Sc3GaAs4 (P3m1) was studied in PBEsol (remark: without LO-TO splitting), where its maximum zone-center phonon frequency (no LO-TO splitting) equals 273 cm^-1. Within SCAN, a sheet of SnSe2 (+3% biaxial strain in its plane) (remark: doubtful: the differences between the cells may be largely numerical noise or rounding; without LO-TO splitting) is found to have a maximum zone-center phonon frequency (no LO-TO splitting) of 245 cm^-1. SnZnO2 (R3m, no. 160) was studied in PBE (remark: without LO-TO splitting), where its maximum zone-center phonon frequency (no LO-TO splitting) equals 486 cm^-1. cubic perovskite potassium niobate ((001) in-plane biaxial strain of +1%) was studied in PBE (remark: without LO-TO splitting), where its maximum zone-center phonon frequency (no LO-TO splitting) equals 466 cm^-1. As measured, unstrained KNbO3 (cubic, Pm-3m) has a highest zone-centre phonon of 826 cm⁻¹ (710 K, LO3 mode, IR reflectance). Within WC, a nanosheet of lead(II) chloride (PbCl2) (remark: without LO-TO splitting) is found to have a maximum zone-center phonon frequency (no LO-TO splitting) of 186 cm^-1. HfTi3O8 (I-42m) was studied in PBEsol (remark: without LO-TO splitting), where its maximum zone-center phonon frequency (no LO-TO splitting) equals 789 cm^-1. Within SevenNet-l3i5 (machine-learned potential), ScYN2 (P4/mmm, no. 123) (remark: without LO-TO splitting) is found to have a maximum zone-center phonon frequency (no LO-TO splitting) of 506 cm^-1. CdZn5S3Se3 (Cm) was studied in PET-OMat-S (machine-learned potential) (remark: without LO-TO splitting), where its maximum zone-center phonon frequency (no LO-TO splitting) equals 298 cm^-1. Within MACE-MPA-0 (machine-learned potential), ordered K0.5Na0.5GaTe2 (I422, no. 97) (under uniaxial strain of +1% in the [110] direction) (remark: without LO-TO splitting) is found to have a maximum zone-center phonon frequency (no LO-TO splitting) of 207 cm^-1. Within r2SCAN, KCdI3 (Pm-3m, no. 221) (external pressure of 2 GPa) (remark: without LO-TO splitting) is found to have a maximum zone-center phonon frequency (no LO-TO splitting) of 146 cm^-1. MgTiOs2C4 (P4mm, no. 99) was studied in PET-OMat-S (machine-learned potential) (remark: without LO-TO splitting), where its maximum zone-center phonon frequency (no LO-TO splitting) equals 1215 cm^-1. copper(I) oxide (Cu2O) (Pn-3m, no. 224) ((111) in-plane biaxial strain of +2.4%) was studied in optB88-vdW (remark: without LO-TO splitting), where its maximum zone-center phonon frequency (no LO-TO splitting) equals 622 cm^-1. Experiment gives unstrained Cu2O (cuprite, Pn-3m) a highest zone-centre phonon of 605 cm⁻¹ (single crystal, infrared reflectance with Kramers-Kronig transformation). Within Stillinger-Weber (force field), ordered Cd0.8Zn0.2Te (Cm, no. 8) (remark: without LO-TO splitting) is found to have a maximum zone-center phonon frequency (no LO-TO splitting) of 256 cm^-1. sphalerite (zinc sulphide) ((111) in-plane biaxial strain of -2%) was studied in Stillinger-Weber (force field) (remark: without LO-TO splitting), where its maximum zone-center phonon frequency (no LO-TO splitting) equals 483 cm^-1. Experimentally, unstrained ZnS (F-43m) has a highest zone-centre phonon of 277 cm⁻¹ (Raman scattering at room temperature). ordered Hf0.5Ti0.5O2 (P21/c, no. 14) (+2% [100] uniaxial strain, lateral dimensions fixed) was studied in PET-MAD-S 1.6 (machine-learned potential) (remark: without LO-TO splitting), where its maximum zone-center phonon frequency (no LO-TO splitting) equals 776 cm^-1. Within PET-OMAD-S (machine-learned potential), ZrSc3N4 (Pm-3m, no. 221) (remark: without LO-TO splitting) is found to have a maximum zone-center phonon frequency (no LO-TO splitting) of 537 cm^-1. Ga3As2Sb (Imm2, no. 44) ((100) in-plane biaxial strain of -3%) was studied in MACE-MPA-0+D3(BJ) (machine-learned potential) (remark: without LO-TO splitting), where its maximum zone-center phonon frequency (no LO-TO splitting) equals 273 cm^-1. Within r2SCAN, Rb2PtC2 (P-3m1, no. 164) (remark: without LO-TO splitting) is found to have a maximum zone-center phonon frequency (no LO-TO splitting) of 1826 cm^-1. In experiments on Rb2PtC2 (P-3m1), the highest zone-centre phonon is 1833 cm⁻¹ (powder, Raman). Within revPBE, zinc-blende indium phosphide (F-43m, no. 216) (remark: without LO-TO splitting) is found to have a maximum zone-center phonon frequency (no LO-TO splitting) of 278 cm^-1. In experiments on it, the highest zone-centre phonon is 306.9 cm⁻¹ (zinc blende (B3), confocal micro-Raman). Mg3SeTe2 (P3m1, no. 156) ((0001) in-plane biaxial strain of +1%) was studied in PBEsol (remark: without LO-TO splitting), where its maximum zone-center phonon frequency (no LO-TO splitting) equals 297 cm^-1. zinc oxide (ZnO) (P6422, no. 181) was studied in PET-MAD-S 1.6 (machine-learned potential) (remark: without LO-TO splitting), where its maximum zone-center phonon frequency (no LO-TO splitting) equals 572 cm^-1. Experimentally, ZnO (P63mc) has a highest zone-centre phonon of 551.7 cm⁻¹ (single crystal, 10 K, inelastic neutron scattering). Within PBE, TaRe2 (I4/mmm) (remark: without LO-TO splitting) is found to have a maximum zone-center phonon frequency (no LO-TO splitting) of 198 cm^-1. ordered Zr0.5Ti0.5O2 (I-4m2, no. 119) ((001) in-plane biaxial strain of +1%) was studied in LDA (remark: without LO-TO splitting), where its maximum zone-center phonon frequency (no LO-TO splitting) equals 661 cm^-1. In experiments on unstrained Zr0.5Ti0.5O2 (alloy, Pbcn), the highest zone-centre phonon is 799 cm⁻¹ (Raman spectroscopy). Within PBEsol, cubic perovskite barium zirconate (remark: without LO-TO splitting) is found to have a maximum zone-center phonon frequency (no LO-TO splitting) of 500 cm^-1. In the lab, it shows a highest zone-centre phonon of 516 cm⁻¹ (cubic perovskite, single crystal, infrared reflectivity with Kramers-Kronig analysis). Ga3PAsSb (P3m1, no. 156) was studied in PET-OMat-S (machine-learned potential) (remark: without LO-TO splitting), where its maximum zone-center phonon frequency (no LO-TO splitting) equals 334 cm^-1. Within PBEsol, AlB2-type hafnium diboride (P6/mmm, no. 191) ((0001) in-plane biaxial strain of +2.4%, no out-of-plane cell relaxation) (remark: without LO-TO splitting) is found to have a maximum zone-center phonon frequency (no LO-TO splitting) of 732 cm^-1. Within PET-MAD-S 1.6 (machine-learned potential), ZrHfO4 (P2/c) (remark: without LO-TO splitting) is found to have a maximum zone-center phonon frequency (no LO-TO splitting) of 783 cm^-1. Within GFN1-xTB (tight binding), B1 vanadium carbide (remark: without LO-TO splitting) is found to have a maximum zone-center phonon frequency (no LO-TO splitting) of 434 cm^-1. Within MACE-MPA-0 (machine-learned potential), MgCu5O6 (Cm) (remark: without LO-TO splitting) is found to have a maximum zone-center phonon frequency (no LO-TO splitting) of 526 cm^-1. Within non-SCC DFTB (tight binding), w-BN (P63mc) (remark: without LO-TO splitting) is found to have a maximum zone-center phonon frequency (no LO-TO splitting) of 962 cm^-1. In the lab, BN (hexagonal, AA' stacking, P63/mmc) shows a highest zone-centre phonon of 1367 cm⁻¹ (infrared spectroscopy). PbCaNb2O6 (P4/mmm, no. 123) was studied in MACE-MPA-0 (machine-learned potential) (remark: without LO-TO splitting), where its maximum zone-center phonon frequency (no LO-TO splitting) equals 604 cm^-1. δ-AuSn (P63/mmc) (-1% uniaxial strain along [11-20]) was studied in PBEsol (remark: without LO-TO splitting), where its maximum zone-center phonon frequency (no LO-TO splitting) equals 161 cm^-1.